Simulation summary

Compound & Symmetry & Functional & Result & expt. \\
\hline
FeB-type HfSi & Pnma & Ziman's formula (on r2SCAN's electron-phonon coupling, with PBEsol's spin-orbit correction) & rise of the phonon-limited resistivity with temperature at 300 K in r2SCAN, with any correction for spin-orbit coupling 0.390 % per K & - \\
monoclinic SrFeSbO5 & C2/c & DFT (r2SCAN) & lowest optical vibration at Γ 59 cm⁻¹ & - \\
KPt2Se3 & R-3m & hybrid DFT (HSE06) & lattice thermal conductivity in its best direction at 300 K by the Boltzmann equation in HSE06 3.69 W/(m K) & - \\
cubic CrSBr & F-43m & DFT (r2SCAN) & bulk modulus 36 GPa & CrSBr (Pmmn): bulk modulus 17.15 GPa (powder) \\